- tetragonal Sc$_{2}$Y$_{2}$Ge$_{2}$N (I4/mmm, No. 139), (100) face, 10.6 Å thin film: DFT (r2SCAN) calculated E$_{gap}$ 0.00 eV
- tetragonal In$_{4}$AuTi$_{5}$ (P4/mmm, No. 123), (101) face, 11.7 Å thin film: hybrid DFT (HSE06) calculated E$_{gap}$ 0.00 eV
- Rh4Cu (R-3m), (10-11) surface, 9.2 Å film: hybrid DFT (HSE06) calculated E$_{gap}$ 0.00 eV
- tetragonal ScLa$_{4}$ (I4/mmm, No. 139): DFT-PBEsol calculated E$_{gap}$ 0.00 eV
- monoclinic ordered Zr$_{0.5}$Ti$_{1.5}$CoNiGe$_{2}$ (Pm, No. 6): DFT (LDA) calculated E$_{gap}$ 0.00 eV
- monoclinic Ag$_{8}$Y$_{3}$ (C2/m, No. 12): MS0 calculated E$_{gap}$ 0.00 eV
- Cs2TeCl4Br2 (I4/mmm), (100) surface, 11.3 Å film: HSEsol calculated E$_{gap}$ 3.21 eV
- trigonal RhNaS$_{2}$ (P$\bar{3}$m1, No. 164), (11$\bar{2}$0) face, 7.2 Å thin film: HSE12s calculated E$_{gap}$ 1.45 eV
- cubic NbPbF$_{6}$ (Fm$\bar{3}$m, No. 225), (001) face, 8.8 Å thin film: DFT (r2SCAN) (remark: doubtful: a missing or small moment may come from starting with too little spin, or none) calculated E$_{gap}$ 0.00 eV
- monoclinic Co$_{2}$Fe (P2$_{1}$/m, No. 11): hybrid DFT (HSE06) calculated E$_{gap}$ 0.00 eV
- tetragonal CuScOS (P4/nmm, No. 129), (100) face, 10.8 Å thin film: r2SCAN+D3(BJ)-ATM (remark: doubtful: the cells may differ in a second way, such as a distortion that only some of them made, so their differences needn't come from the stated change) calculated E$_{gap}$ 1.86 eV
- stishovite (SiO2) (P42/mnm), (001) surface, 9.4 Å film: DFT (LDA) calculated E$_{gap}$ 2.58 eV; vs experimental value: bulk SiO2 (P42/mnm): optical gap = 8.75 eV (single crystal, 290 K, optical absorption threshold)
- Y$_{2}$Ge$_{3}$N$_{4}$O$_{3}$, (100) slab, roughly 8 angstroms thick, using the ordered phase's crystallographic axes, outermost nitrogen atoms replaced by antimony: HSE03 calculated E$_{gap}$ 0.52 eV
- orthorhombic Sn$_{4}$AuSb$_{3}$ (Pmn2$_{1}$, No. 31), (110) face, 12.0 Å thin film: DFT (r2SCAN) calculated E$_{gap}$ 0.26 eV
- YPt2In (P21/m), (100) surface, 10.5 Å film: DFT (r2SCAN) calculated E$_{gap}$ 0.00 eV
- tetragonal Cu$_{2}$PtCo (P4mm, No. 99), (110) face, 5.6 Å thin film: hybrid DFT (HSE06) calculated E$_{gap}$ 0.00 eV
- trigonal Ag$_{7}$AuCu (P312, No. 149): hybrid DFT (HSE06) calculated E$_{gap}$ 0.00 eV
- tetragonal Pd$_{4}$Ni$_{2}$TiSc (P$\bar{4}$m2, No. 115): DFT (r2SCAN) calculated E$_{gap}$ 0.00 eV
- orthorhombic SnCu$_{5}$ (Cmmm, No. 65), (100) face, 3.8 Å thin film: r2SCAN+SOC calculated E$_{gap}$ 0.00 eV; vs experimental value: bulk SnCu5 (phase not stated): band gap = 0 eV (metallic, no gap)
- rhombohedral Zn$_{3}$Mg$_{3}$Se$_{5}$O (R32, No. 155): PBEsol+D3 (remark: doubtful: the gap is so narrow that the bands may be crossed or inverted) calculated E$_{gap}$ 0.11 eV
- CrAl4 (I4/m), (001) surface, 10.3 Å film: PBEsol+DMFT calculated E$_{gap}$ 0.00 eV
- tetragonal Sn$_{2}$AuPtSr (P4/nmm, No. 129), (100) face, 4.7 Å thin film: hybrid DFT (HSE06) calculated E$_{gap}$ 0.00 eV
- cubic Ti$_{6}$CSb$_{2}$ (Fm$\bar{3}$m, No. 225): DFT (r2SCAN) calculated E$_{gap}$ 0.00 eV
- CdMg$_{5}$S$_{6}$, (010) slab, ~11 Å thick ({110} of the parent cubic lattice): DFT (LDA) calculated E$_{gap}$ 1.14 eV
- triclinic Cu$_{4}$Pt$_{7}$ (P$\bar{1}$, No. 2): hybrid DFT (HSE06) calculated E$_{gap}$ 0.00 eV
- AgCu4 (P4/mmm), (101) surface, 10.6 Å film: DFT (r2SCAN) calculated E$_{gap}$ 0.00 eV
- tetragonal Mn$_{3}$Nb$_{2}$Ta (P4/mmm, No. 123), (110) face, 8.6 Å thin film: hybrid DFT (HSE06) calculated E$_{gap}$ 0.00 eV
- trigonal Ga$_{2}$NiRh$_{3}$ (P$\bar{3}$m1, No. 164), (11$\bar{2}$0) face, 8.4 Å thin film: hybrid DFT (HSE06) calculated E$_{gap}$ 0.00 eV
- Au3In3BiSb2 (P3m1), (11-20) surface, 6.9 Å film: hybrid DFT (HSE06) calculated E$_{gap}$ 0.00 eV
- La2Y3 (R-3m): r2SCAN+SOC calculated E$_{gap}$ 0.00 eV
- MnFePdNi (P3m1), (11-20) surface, 3.8 Å film: hybrid DFT (HSE06) calculated E$_{gap}$ 0.00 eV
- tetragonal ordered LaZr$_{0.5}$Ti$_{0.5}$Si (P$\bar{4}$m2, No. 115): PBEsol+DMFT calculated E$_{gap}$ 0.00 eV